Calculated properties

LiBa4Y2Cu5O14 (Fmm2) by r2SCAN -> volume 13.2 Å³/atom
TiMn₂AlC₂ (P6₃/mmc) by r2SCAN -> volume 10.9 Å³/atom
RbKAsCl₆ (P312) by r²SCAN+rVV10 -> volume 32.7 Å³/atom
MgAg₂Bi (P4/mmm) by r2SCAN -> volume 21.3 Å³/atom
CoMo₂Sb₂O₁₀ (C2/c) by r²SCAN+U -> volume 13.4 Å³/atom
HfZrMnRu (P4mm) by r2SCAN -> volume 17.5 Å³/atom
NaSrIrH6 (F-43m) by r2SCAN -> volume 11.5 Å³/atom
CsKSnF₄ (I4mm) by r²SCAN+rVV10 -> volume 21.9 Å³/atom
CsGeH (P2₁/m) by r²SCAN+rVV10 -> volume 27.1 Å³/atom
C₃H₁₀N₂O₅ (Pna2₁) by r²SCAN+rVV10 -> volume 7.8 Å³/atom; vs measured: volume = 8.29 Å³/atom (295 K, diffraction)
Cu₃Au₂Al (Cmmm) by r2SCAN -> volume 14.0 Å³/atom
Ba₂ThCd₂Sb₄ (C2/m) by r²SCAN+rVV10 -> volume 33.2 Å³/atom
ScZr₂Al (Cmcm) by r2SCAN -> volume 21.1 Å³/atom
Nb₆W₅Mo (Immm) by r2SCAN -> volume 16.8 Å³/atom
C28H22Cl2CuN6O2S2 (P-1) by r²SCAN+rVV10 -> volume 10.5 Å³/atom
ScP3O9 (Cc) by r2SCAN -> volume 13.2 Å³/atom; vs measured: ScP3O9 (I-43d): volume = 14.33 Å³/atom (diffraction)
HoIr2Si2 (I4/mmm) by r2SCAN -> volume 16.2 Å³/atom
Ga3Pu(BO3)4 (C2) by r2SCAN -> volume 9.8 Å³/atom
Ba₂BiFeSe₅ (Pnma) by r²SCAN+rVV10 -> volume 29.6 Å³/atom
Ca₂Pt₄GeAs₃ (P4̄m2) by r2SCAN -> volume 19.1 Å³/atom
Nb2C (Pbcn) by r2SCAN -> volume 14.0 Å³/atom
MgIrAuIn (P4mm) by r2SCAN -> volume 17.1 Å³/atom
CaHg(SO₄)₂ (P3̄m1) by r2SCAN -> volume 14.1 Å³/atom
Hf₃Zr₃IrBi₂ (P6̄2m) by r2SCAN -> volume 22.3 Å³/atom
NbCuGe2 (P4/nmm) by r2SCAN -> volume 15.2 Å³/atom
K2Pr4O2Cl9 (P21/m) by r²SCAN+rVV10 -> volume 25.4 Å³/atom; vs measured: volume = 25.20 Å³/atom (diffraction)
Ca₃Mn₂W₂O₁₂ (P1) by r²SCAN+U -> volume 11.9 Å³/atom
Tl₃NpTi₂Te₆ (C2/m) by r²SCAN+rVV10 -> volume 31.3 Å³/atom
PbAcTaO₆ (P3̄1c) by r2SCAN -> volume 15.6 Å³/atom
Ca2YAgTe4 (P2/m) by r²SCAN+rVV10 -> volume 30.3 Å³/atom
TaMnGaC (P3̄m1) by r2SCAN -> volume 12.9 Å³/atom
BaMg₂Ga₂ (I4/mmm) by r2SCAN -> volume 25.8 Å³/atom